Computed values

| Crystal | Symmetry | System | Method | Result | experimental value |
|---|---|---|---|---|---|
| Cu1 Mo1 Ni2 | Pmma | - | r²SCAN | net magnetic moment 0.0 μB/atom | - |
| Ni3RuSb3 | P6122 | - | r2SCAN+rVV10 | formation energy -0.2 eV/atom | - |
| Li2 Mg3 Mo6 N12 V1 | P-31m | (0001) face | r²SCAN | work function 2.8 eV | - |
| Ni1 Pd2 Zn1 | Fm-3m | - | r²SCAN | density 10.42 g/cm³; energy above competing phases 76 meV/atom; states at Fermi level 0.72 per eV per atom | - |
| La3 Mn1 N5 | I4/mcm | - | r²SCAN | density 6.81 g/cm³; energy above competing phases -2 meV/atom; cohesive energy 5.57 eV/atom; states at Fermi level 0.36 per eV per atom | - |
| O5 Sr1 Zr2 | Cmcm | - | r²SCAN | theoretical least direct gap 4.78 eV | - |
| Al4 Fe3 Ge1 | P4/nmm | - | r²SCAN | largest atomic moment 1.17 μB; magnetisation 0.00 T; size of the spin polarisation at Fermi level 0.00 %; lead of parallel spins over the best other order -34 meV per magnetic atom | - |
| Ba1 Cr2 O5 Pb1 | Pnma | - | r2SCAN+U | density 7.48 g/cm³; energy above competing phases 56 meV/atom | - |
| Ca2 Na1 Ni2 O6 | C2/c | - | r2SCAN+U | shear modulus 72 GPa; Young's modulus 181 GPa | - |
| K3Cu2O5 | Cmmm | - | r2SCAN+U | shear modulus 16 GPa; Young's modulus 41 GPa | - |
| Co2 Cu1 Ge3 | Cmmm | - | r²SCAN | formation energy 0.0 eV/atom | - |
| Ag2 S1 Sn1 Te2 | Cmc2_1 | - | r2SCAN+rVV10 | volume 30 Å³/atom | - |
| AlN (aluminum nitride) | P4_2/mnm | - | r²SCAN | net magnetic moment 0.0 μB/atom | - |
| Ag1 Si1 Zr2 | P-1 | - | a learned potential, on a structure that the potential relaxed and DFT didn't | volume by a learned potential, on a structure that it relaxed and DFT didn't 18.65 Å³ per atom; formation energy by a learned potential, on a structure that it relaxed and DFT didn't -0.554 eV per atom; energy above rivals by a learned potential, on a structure that it relaxed and DFT didn't 52 meV per atom | - |
| Ga1 O4 Ru1 | P2_12_12 | - | HSE | theoretical least direct gap 1.54 eV; density 6.44 g/cm³ | - |
| Cr2 Cu3 F17 | P-1 | - | r2SCAN+U+rVV10 | largest atomic moment 1.54 μB; magnetisation 0.00 T; lead of parallel spins over the best other order -48 meV per magnetic atom | - |
| CoCuBe | P4/mmm | (100) surface | GGA-PBEsol | work function 4.4 eV | - |
| ZnAl2Se4 (zinc aluminum selenide) | Cmcm | - | r²SCAN | theoretical band gap 0.1 eV | ZnAl2Se4 (I-4): band gap = 3.52 eV (13 K, optical energy gap) |
| Ba1 Bi1 Fe1 Mn1 O5 | P4/nmm | - | r²SCAN | largest atomic moment 3.72 μB; magnetisation 0.00 T; lead of parallel spins over the best other order -306.8 meV per magnetic atom | - |
| Cr1 Ga3 V4 | P4/mmm | - | r²SCAN | formation energy -0.1 eV/atom | - |
| Ag2 Mg1 O2 | P-1 | - | r2SCAN+rVV10 | formation energy -1.3 eV/atom | - |
| Al1 In1 Se2 | I4/mcm | - | optB86b-vdW | formation energy -0.7 eV/atom | - |
| Cd1 Fr1 Nd1 Po2 Te1 | Cmcm | (011) face | r2SCAN+rVV10 | surface energy 0.4 J/m2 | - |
| Co5 Ni1 O12 | C2/m | - | r2SCAN+U+rVV10 | shear modulus 46 GPa; Young's modulus 117 GPa | - |
| Cu2Hg2SiSe5 | P-4 | - | r2SCAN+rVV10 | net magnetic moment 0.0 μB/atom | - |
| B8 Zr1 | Cm | - | PET-MAD, harmonic, on a structure that the potential relaxed and DFT didn't | lowest optical phonon at Γ (negative if imaginary) by a learned potential 65 cm⁻¹; highest phonon at Γ without the LO shift by a learned potential 1153 cm⁻¹; lowest phonon among the waves that double the cell (negative if imaginary) by a learned potential 38 cm⁻¹; most imaginary phonon (negative, or 0 if there is none) by a learned potential 0 cm⁻¹; top of the phonon spectrum by a learned potential 1153 cm⁻¹; mean phonon frequency by a learned potential 605 cm⁻¹ | - |
| CuAuGe | Pnma | - | r²SCAN | density 11.19 g/cm³; energy above competing phases 115 meV/atom; cohesive energy 3.65 eV/atom; states at Fermi level 0.26 per eV per atom | - |
| Ge3 W7 | P4/nmm | - | r²SCAN | density 16.13 g/cm³; energy above competing phases 87 meV/atom; cohesive energy 6.65 eV/atom; states at Fermi level 0.33 per eV per atom | - |
| Al4 As11 Ga7 | P3m1 | - | a photovoltaic cell's simulation (drift-diffusion, with HSE06's gap and AMSET on r2SCAN's bands) | cell efficiency under the lamp 23.3 %; fill factor under the lamp 75 %; short-circuit current per watt under the lamp 474 mA/W; open-circuit voltage under the lamp 0.66 V | - |
| B1 O6 Pd1 Ta1 | P4_2/m | - | r²SCAN | density 7.79 g/cm³; energy above competing phases 318 meV/atom; cohesive energy 5.71 eV/atom | - |
| HoMnPS | C2/m | - | r2SCAN+rVV10 | density 5.62 g/cm³; energy above competing phases 107 meV/atom | - |
| Ga3 N1 O2 | Pnma | - | r²SCAN | volume 13 Å³/atom | - |